Calculated properties

## Fe2RhPtB4 in Pm
SCAN results
density of states within about 0.2 eV of the Fermi energy: 0.357 states/eV per atom
DOS spin polarization near EF: -30.34 %
largest atomic spin magnetic moment: 1.419 μB

## HfTi2ZrN4 in P2/m
PET-OMat-S (machine-learned potential) results
E_f: -1.77 eV atom⁻¹

## ordered ReS1.5Se0.5 in P3m1
rev-vdW-DF2 results
atomic volume: 18.1 Å3/atom

## HfGeO4 in Cmmm
DFT (PBE) results
computed smallest valence-to-conduction band gap at the same k-point: 1.783 eV

## HfTa3N4 in R-3m
PET-OMAD-S (machine-learned potential) results
E_f: -1.30 eV atom⁻¹

## InAl2P3 in P3m1
DFT (LDA) results
E_f: 0.03 eV atom⁻¹

## ordered Ta0.75Nb0.25N in Pmm2
DFT (PBE) results
atomic volume: 10.9 Å3/atom

## RuNiSi2 in P21, on the lattice of RuNiGe2
DFT (PBE) results
mean NN distance: 2.403 Å
average distance from the Si site to its 13 nearest neighbors: 2.765 Å

## P2TeO8 in Pnnm, +1.5% biaxial strain in the (001) plane
DFT (PBE) results
distance from O to its farthest first-shell neighbor: 1.614 Å
strain component in the direction normal to (001): -0.584 %

## CaZrGe2Si2 in Imm2
PET-OMAD-S (machine-learned potential) results
E_f: -0.37 eV atom⁻¹

## CsCl-type RuTi
DFT (PBEsol) results
density of states within about 0.2 eV of the Fermi energy: 0.253 states/eV per atom
average vF: 7.476 10⁵ m/s
arithmetic mean of the Voigt and Reuss shear moduli: 112.8 GPa
Young's modulus (Voigt–Reuss–Hill average): 291.5 GPa
elastic stiffness c11: 439.9 GPa
elastic stiffness c12: 131.3 GPa

## VGeSi in F222
PET-OMat-S (machine-learned potential) results
E_f: -0.28 eV atom⁻¹

## Ba2SnTiO6 in Fm-3m
PBE+U results
remark: doubtful: it includes the strain energy of another functional's geometry
ΔE relative to P4/mmm: -16.01 meV/atom

## CdI2-type MgI2 in P-3m1
DFT (LDA) results
atomic volume: 32.6 Å3/atom
measured: volume 34.18 Å³/atom (150 K, diffraction)

## ordered Hf0.75Ti0.25S2, two-dimensional (2D) nanosheet, +2% biaxial strain in its plane
HSE06+D3(BJ) results
E_vac − E_VBM: 6.93 eV

## La2Al3Pb in Pmm2
DFT (PBE) results
E_f: -0.44 eV atom⁻¹